DFT results

Crystal; Space group; System; expt.; Method; Remark; Result
tetragonal SrCuBr₄; #140; -; -; SevenNet-l3i5 (machine-learned potential); -; lowest optical phonon at the zone centre (negative if imaginary) 31.48 cm⁻¹
tetragonal CdSnGe₂As₄; #82; -; -; vdW-DF3-opt1; -; volume 26.8 Å³ per atom
hexagonal Mg₃Y₃IrSi₂; #189; -; -; HSE12s; -; density of states within about 0.2 eV of the Fermi level 0.399 states/eV per atom
tetragonal BaZrN₂; #129; -; band gap 1.97 eV (polycrystal, optical absorption edge); rSCAN; -; calculated band gap 1.46 eV
triclinic C₅H₃ClN₂O₂; #1; pressurized to 4 GPa; -; LDA; -; calculated smallest direct gap 2.174 eV
tetragonal ZrCoGa₅; #123; -; -; PBEsol; -; density of states within about 0.2 eV of the Fermi level 0.378 states/eV per atom
rhombohedral InAlO₃; #161; -; -; PET-OMAD-S (machine-learned potential); -; volume 10.2 Å³ per atom
Mn2CoIn; F-43m; -0.5% biaxial strain in the (111) plane; -; CHGNet 0.3.0 (machine-learned potential); "not the ground state; without LO-TO splitting"; highest zone-center phonon 203 cm⁻¹
orthorhombic B₃P₂Sb; #44; pressurized to 2 GPa; -; PBEsol; without LO-TO splitting; highest zone-center phonon 804 cm⁻¹
ZnBeSe2; I-42d; +4.5% shear strain between [110] and [001]; -; TASK; -; calculated smallest direct gap 3.895 eV
trigonal CdIr₂Sn₂; #164; -; -; CHGNet 0.3.0 (machine-learned potential); without LO-TO splitting; highest zone-center phonon 121 cm⁻¹
tetragonal BaLaCuO₄; #107; (001) in-plane biaxial strain of +3%, no out-of-plane cell relaxation; -; LDA; -; density of states within about 0.2 eV of the Fermi level 0.271 states/eV per atom